Computed values

La₈AgGa₂ (010) surface in C2/m, d_slab = 7.7 Å
functional: r²SCAN
mean NN distance: 3.136 angstrom
distance between the top and bottom atomic planes of the slab: 5.389 angstrom
smallest interatomic separation: 3.066 angstrom

Y₅ScNi₂Zn₄ in C2/m
functional: r²SCAN
remark: doubtful: the cell and its end members may not have kept one structure
mixing energy relative to Sc₃NiZn₂ and Y₃NiZn₂ in the Cmmm structure: 16.80 meV/atom

Y₃MoC₃ in Cmcm
functional: r²SCAN+rVV10
DOS within ~0.4 eV of E_F: 0.412 states/eV per atom

V4GaS8 in F-43m, (001) surface, 14.3 Å film
functional: r²SCAN+rVV10
workfunction: 5.3 eV

Cs₂LiCoC₆N₆ in Fm3̄m
functional: HSE
unit-cell parameter a: 10.53 angstrom

VCo₂Si₃ in R3m, substitutional Ir on the Co site (next to 5 Si and 3 V), 1 of 8 replaced
functional: AM05
DOS within ~0.4 eV of E_F: 0.527 states/eV per atom

ZrSn2S4Se2 in C2/m, sheet, 1 layer
functional: rVV10
conduction band minimum below the vacuum level: 5.8 eV

ordered Hf₁.₅Zr₀.₅Pd in P4mm, neutral Zr antisite on the Hf site (next to 9 Hf and 5 Pd), 24-atom cell, μ_i = μ_i(pure element)
functional: GGA-PBEsol
E_form: 0.0 eV

CdZn5SSe5 in P3m1, Ga substituting for Zn (site 1 of 5), 1 in 15
functional: HSE
computed widest band gap in the vicinity of the Fermi level: 1.551 eV
computed gap between the highest occupied and lowest unoccupied levels: 0.000 eV

LaNiAu₂ (001) surface in Cmcm, d_slab = 11.2 Å
functional: HSE
workfunction: 4.3 eV

PtTa₂S₄Se₂, substitutional Br on the Se site in a sheet, 1 of 10 replaced
functional: r²SCAN
remark: doubtful
workfunction: 5.2 eV

Ag₃PTe₄ (100) surface in Pmn2₁, d_slab = 8.6 Å
functional: SOGGA
remark: doubtful: it includes the strain energy of another functional's geometry
γ_surf: 0.2 J m-2

ordered Cd₀.₅Hg₀.₅S₀.₂₅Se₀.₇₅ in P3m1
functional: Stillinger-Weber (force field)
VRH shear modulus G: 26.17 GPa
aggregate Young's modulus Y (VRH): 67.90 GPa
c11: 93.45 GPa
c12: 39.80 GPa
c13: 35.11 GPa
c33: 95.92 GPa

D022 TaPd₃ in I4/mmm, substitutional Sn on the Pd site (site 2 of 2), 1 of 27 replaced
functional: LDA
DOS within ~0.4 eV of E_F: 0.492 states/eV per atom

Sr₂Au₇Zn in P4̄m2, neutral Au monovacancy (site 2 of 5), 30-atom cell, μ_i = μ_i(pure element)
functional: GGA-PBEsol
E_form: 0.8 eV

Ca₂Ni₃CuSi₂ (112̄0) surface in P3m1, d_slab = 9.9 Å
functional: HSE
computed VBM–CBM gap: 0.0 eV

MnFe₃Co₂ (100) surface in Cmmm, d_slab = 7.9 Å
functional: HSE
DOS within ~0.2 eV of E_F: 0.203 states/eV per atom
DOS spin polarization near E_F: 32.80 %
maximum atom-resolved spin moment: 4.171 μB

Cd₃S₂Te (010) surface in Imm2, d_slab = 6.4 Å
functional: r²SCAN
ionisation energy: 5.4 eV

Ge₂C₃ in Cm
functional: MACE-MPA-0 (machine-learned potential)
V/N: 11 Å^3/atom

Cr₄Al (110) surface in I4/m, d_slab = 13.6 Å
functional: HSE
remark: doubtful: it includes the strain energy of another functional's geometry
γ_surf: 3.7 J m-2

VMnFeCo (110) surface in F4̄3m, d_slab = 6.0 Å
functional: PBEsol+DMFT
largest long-lived d-shell local moment in the paramagnetic state: 3.400 μB
largest instantaneous d-electron local moment: 3.593 μB

In3Ga2P2Sb3 in C2, Zn substituting for Ga, 1 in 6
functional: HSE
computed widest band gap in the vicinity of the Fermi level: 0.745 eV
computed gap between the highest occupied and lowest unoccupied levels: 0.000 eV

GeSe in R3̄m, ultrathin sheet, layer count 4
functional: TPSS
conduction band minimum below the vacuum level: 4.1 eV
expt.: GeSe (Pnma): electron affinity 4.27 eV (ionisation energy less the band gap)

TaW3S4Se4 in Cm, Sb substituting for Se (site 1 of 4), 12.5% Sb
functional: rev-vdW-DF2
DOS within ~0.4 eV of E_F: 0.274 states/eV per atom